r2SCAN predicts that Cu2CdGeSe2S2 (Fmm2) has a formation energy from the elements of -0.5 eV/atom.

PBEsol+U gives silver(II) fluoride (Cmce, orthorhombic) a static relative permittivity of 8.

r2SCAN predicts that InTaF6 (Fm-3m) (remark: has imaginary modes) has a high-frequency dielectric constant ε_∞ of 2.03, an ionic dielectric constant of 7.04, a refr. index of 1.43, a birefringence magnitude of 0.000, a normal-incidence reflectivity from ε_∞ of 0.031 and an electronic polarizability α_e of 12.6 Å³ per formula unit.

r2SCAN+U predicts that AlCrFeO4 (C2/c, monoclinic) (remark: without LO-TO splitting) has a highest phonon wavenumber at q = 0 (without LO–TO splitting) of 727 1/cm.

r2SCAN gives ordered Ba1.5Ca0.5Sn (Ibam, orthorhombic) (evaluated at temperature T = 300 K) a 3rd-order/2nd-order force ratio in percent for thermal displacements with classical statistics of 20, a percentage contribution of four-phonon processes to the scattering of heat-carrying phonons of 10 and a wave-like tunneling share of κ_L in percent of 11.

r2SCAN gives HoSeF (Pnma) (at 600 K) a 3rd-order/2nd-order force ratio in percent for thermal displacements with classical statistics of 25, a percentage contribution of four-phonon processes to the scattering of heat-carrying phonons of 22 and a wave-like tunneling share of κ_L in percent of 12.

PBEsol on HSE06 bands+SOC gives holes in chalcopyrite AgAlS2 (I-42d) (remark: At their thermal speed the carriers would travel less than 0.5 nm between collisions, so transport in bands, which the calculation assumes, doesn't hold) a drift mobility along the a axis at 300 K of 5.9 cm² V⁻¹ s⁻¹ and a μ_drift (∥ c, 300 K) of 3.9 cm² V⁻¹ s⁻¹.

r2SCAN gives Ba 3d core electrons in Ba5Bi5In4 (P4nc, tetragonal) (reference: barium, in space group 229) an E_B referred to the Fermi level of 779.85 eV, a shift in binding energy of -0.65 eV, an initial-state shift of -1.11 eV and a screening correction to the initial-state core-level shift of 0.46 eV.

r2SCAN+SOC predicts that free carriers (electrons) in Bi4GeSTe6 (P-3m1, trigonal) (remark: The undoped crystal's own electrons and holes change the coefficient by 10 μV/K or more up to 10¹⁹ per cm³ at 300 K, up to 10¹⁹ at 600 K and up to 10²⁰ at 900 K, and the second set's often at heavier doping and lower temperature too. Those values hang on the gap, and on giving electrons and holes the same relaxation time. r2SCAN usually makes a gap too narrow. HSE06 gives these bands a gap of 0.07 eV) has a thermoelectric power at 300 K and a carrier density of 1e+18 cm⁻³ of -46 uV/K, a thermoelectric power at 300 K and a carrier density of 1e+19 cm⁻³ of -134 uV/K and a thermoelectric power at 300 K and a carrier density of 1e+20 cm⁻³ of -47 uV/K.

r2SCAN predicts that CaMg2P2 (P-3m1, trigonal) (evaluated at temperature T = 600 K) has a 50% thermal conductivity accumulation frequency of 100 1/cm and a 90% thermal conductivity accumulation frequency of 205 1/cm.

r2SCAN gives γ-silicon nitride (Fd-3m, cubic) (evaluated at temperature T = 300 K) a median MFP of heat-carrying phonons of 240 nm, a median speed of heat-carrying phonons of 8.2 km/s and a median lifetime of heat-carrying phonons of 28 ps.

r2SCAN+rVV10 and HSE06 predicts that K2MnSe2 (Ibam, orthorhombic) has a static relative permittivity of 7.

r2SCAN+rVV10 predicts that YBiS3 (P21/m) (at 600 K) has a 50% thermal conductivity accumulation frequency of 34 1/cm and a 90% thermal conductivity accumulation frequency of 98 1/cm.

r2SCAN+rVV10 predicts that chalcopyrite silver gallium selenide (I-42d, tetragonal) has a V/N of 24 Å³/atom. As measured, AgGaSe2 (I-42d) has a volume of 24.42 Å³/atom (diffraction).

r2SCAN+SOC gives holes in IrSi3Y (I4mm, tetragonal) (remark: The undoped crystal's own electrons and holes change the coefficient by 10 μV/K or more up to 10²¹ per cm³ at 300 K, up to 10²¹ at 600 K and up to 10²¹ at 900 K, and the second set's often at heavier doping and lower temperature too. Those values hang on the overlap, and on giving electrons and holes the same relaxation time. HSE06 gives these bands no gap) a thermoelectric power at 900 K and a carrier density of 1e+18 cm⁻³ of 4 uV/K, a thermoelectric power at 900 K and a carrier density of 1e+19 cm⁻³ of 4 uV/K, a thermoelectric power at 900 K and a carrier density of 1e+20 cm⁻³ of 4 uV/K and a thermoelectric power at 900 K and a carrier density of 1e+21 cm⁻³ of 5 uV/K.

r2SCAN+rVV10 predicts that UO2(H2PO2)2·H2O (P2_1/c, monoclinic) has a c_v at 298 K of 0.516 J g⁻¹ K⁻¹.